crystal  space group  case  theory  result  expt.
AlCu  P4/mmm  -  DFT-r2SCAN  density ρ 5.789 g/cm^3; mean distance to the closest neighbouring atom 2.573 Å; a-axis length 2.848 Å; c 3.202 Å; average of the 12 shortest interatomic distances from the Al site 2.664 Å  AlCu (body-centered orthorhombic): density 5.13 g/cm³
Na4H3I  Pm-3m  -  DFT-PBEsol  density ρ 2.070 g/cm^3; mean distance to the closest neighbouring atom 2.813 Å; a-axis length 5.625 Å; average bond length from I to its 6 closest atoms 2.813 Å; average bond length from H to its 6 closest atoms 2.813 Å  -
cubic ordered CdTe0.75Se0.25  P-43m  -  DFT-PBEsol  density ρ 5.793 g/cm^3; mean distance to the closest neighbouring atom 2.721 Å; a-axis length 6.393 Å; average bond length from Te to its 4 closest atoms 2.802 Å; average bond length from Se to its 4 closest atoms 2.672 Å  -
rhombohedral lithium nitrate (LiNO3)  R-3c  -  DFT-r2SCAN  density ρ 2.454 g/cm^3; mean distance to the closest neighbouring atom 1.431 Å; a-axis length 4.664 Å; c 14.86 Å; average of the 6 shortest interatomic distances from the Li site 2.121 Å  density 2.38 g/cm³ (hexagonal), a = 4.692, c = 15.206 Å (calcite type (NaNO3 structure), hexagonal cell, 293 K)
tetragonal Al2Ir  P4/mmm  -  DFT-r2SCAN  density ρ 8.053 g/cm^3; mean distance to the closest neighbouring atom 2.548 Å; a-axis length 4.260 Å; c 2.797 Å; average of the 15 shortest interatomic distances from the Al site 3.226 Å  -
rhombohedral YHf2B6  R-3m  -  DFT-PBEsol  density ρ 9.103 g/cm^3; mean distance to the closest neighbouring atom 2.059 Å; a-axis length 5.501 Å; c 10.67 Å; average bond length from Y to its 12 closest atoms 2.561 Å; average bond length from Hf to its 12 closest atoms 2.550 Å  -
rock-salt lithium bromide  Fm-3m  -  DFT-PBEsol  density ρ 3.643 g/cm^3; mean distance to the closest neighbouring atom 2.705 Å; a-axis length 5.410 Å; average of the 6 shortest interatomic distances from the Br site 2.705 Å  density 3.47 g/cm³ (rock salt, 295 K, X-ray density), a = 5.5 Å (rock-salt, powder X-ray diffraction)
tetragonal ScNi2Si2  I4/mmm  -  DFT-PBEsol  density ρ 5.350 g/cm^3; mean distance to the closest neighbouring atom 2.382 Å; a-axis length 3.775 Å; c 9.517 Å; average of the 16 shortest interatomic distances from the Sc site 2.973 Å  a = 3.806, c = 9.579 Å (tetragonal)
tetragonal ordered ZnSe0.25Te0.75  P-4m2  -  DFT-PBEsol  density ρ 5.665 g/cm^3; mean distance to the closest neighbouring atom 2.568 Å; a-axis length 4.226 Å; c 11.87 Å; average of the 4 shortest interatomic distances from the Zn site 2.583 Å  -
NaNbS2  P63/mmc  -  DFT-PBEsol  density ρ 4.278 g/cm^3; mean distance to the closest neighbouring atom 2.562 Å; a-axis length 3.374 Å; c 14.17 Å; average of the 6 shortest interatomic distances from the Na site 2.792 Å  a = 3.336, c = 14.52 Å
B2 cobalt aluminide  Pm-3m  -  DFT-PBEsol  density ρ 6.345 g/cm^3; mean distance to the closest neighbouring atom 2.444 Å; a-axis length 2.822 Å; average of the 8 shortest interatomic distances from the Co site 2.444 Å  density 6.07 g/cm³ (pycnometric), a = 2.854 Å (β)
CuAu-ordered In0.5Ga0.5Sb  P-4m2  -  DFT-PBEsol  density ρ 5.633 g/cm^3; mean distance to the closest neighbouring atom 2.707 Å; a-axis length 4.461 Å; c 6.342 Å; average of the 4 shortest interatomic distances from the Ga site 2.675 Å  -
cubic LiPt2  Fd-3m  -  DFT-PBEsol  density ρ 13.30 g/cm^3; mean distance to the closest neighbouring atom 2.747 Å; a-axis length 7.348 Å; average of the 16 shortest interatomic distances from the Li site 3.080 Å  a = 7.6 Å (diffraction)
C49 titanium disilicide  Cmcm  -  DFT-PBEsol  density ρ 4.139 g/cm^3; mean distance to the closest neighbouring atom 2.486 Å; a-axis length 3.518 Å; b-axis length 13.35 Å; c 3.556 Å; closest interatomic contact involving titanium 2.564 Å  density 3.85 g/cm³ (C49, X-ray); TiSi2 (Cmcm): a = 3.55, b = 13.49, c = 3.55 Å (film, X-ray diffraction, on the paper's own axes)
fcc iridium  Fm-3m  -  DFT-PBEsol  density ρ 22.73 g/cm^3; mean distance to the closest neighbouring atom 2.708 Å; a-axis length 3.830 Å; average of the 12 shortest interatomic distances from the Ir site 2.708 Å  density 22.55 g/cm³ (299 K, X-ray), a = 3.839 Å (293 K)
TaCo2Al  P4/mmm  -  DFT-PBEsol  density ρ 10.85 g/cm^3; mean distance to the closest neighbouring atom 2.499 Å; a-axis length 2.774 Å; c 6.481 Å; average of the 14 shortest interatomic distances from the Co site 2.711 Å  -
rock-salt scandium nitride  Fm-3m  +0.8% axial strain in the [110] direction  DFT-PBEsol  density ρ 4.375 g/cm^3; mean distance to the closest neighbouring atom 2.229 Å; shortest N nearest-neighbour distance 2.229 Å; maximum first-shell N–neighbour separation r_max 2.241 Å; average strain perpendicular to the loading direction -0.148 %  unstrained ScN (cubic, Fm-3m): density 4.21 g/cm³ (theoretical density)
Nb3ZrN4  P-6m2  -  DFT-PBEsol  density ρ 8.241 g/cm^3; mean distance to the closest neighbouring atom 2.196 Å; a-axis length 2.999 Å; c 11.02 Å; average of the 6 shortest interatomic distances from the Nb site 2.198 Å  -
ZrWTi2Ge4  I-4m2  -  DFT-PBEsol  density ρ 7.894 g/cm^3; mean distance to the closest neighbouring atom 2.557 Å; a-axis length 5.188 Å; c 10.34 Å; average of the 6 shortest interatomic distances from the Ge site 2.591 Å  -
Na2HgS2  I4/mmm  -  DFT-r2SCAN  density ρ 4.005 g/cm^3; mean distance to the closest neighbouring atom 2.535 Å; a-axis length 4.053 Å; c 15.68 Å; average first-shell bond length around the S site 2.317 Å  -
rock-salt ZrN  Fm-3m  +0.5% uniaxial strain along [110]  DFT-PBEsol  density ρ 7.394 g/cm^3; mean distance to the closest neighbouring atom 2.275 Å; shortest N nearest-neighbour distance 2.275 Å; maximum first-shell N–neighbour separation r_max 2.279 Å; average strain perpendicular to the loading direction -0.149 %  unstrained ZrN (NaCl type, Fm-3m): density 7.349 g/cm³ (X-ray density)
Ti2CGe MAX phase  P63/mmc  -  DFT-PBEsol  density ρ 5.761 g/cm^3; mean distance to the closest neighbouring atom 2.258 Å; a-axis length 3.055 Å; c 12.86 Å; average of the 12 shortest interatomic distances from the Ge site 2.886 Å  density 5.68 g/cm³ (theoretical density from lattice parameters), a = 3.078 Å (powder)
rock-salt titanium carbide  Fm-3m  -  DFT-PBEsol  density ρ 5.021 g/cm^3; mean distance to the closest neighbouring atom 2.147 Å; a-axis length 4.295 Å; average of the 6 shortest interatomic distances from the Ti site 2.147 Å  density 4.9 g/cm³ (cubic), a = 4.31 Å (fcc, 298 K)
ScAg2Al  Fm-3m  -  DFT-PBEsol  density ρ 6.923 g/cm^3; mean distance to the closest neighbouring atom 2.819 Å; a-axis length 6.511 Å; average of the 8 shortest interatomic distances from the Sc site 2.819 Å  a = 6.564 Å (diffraction)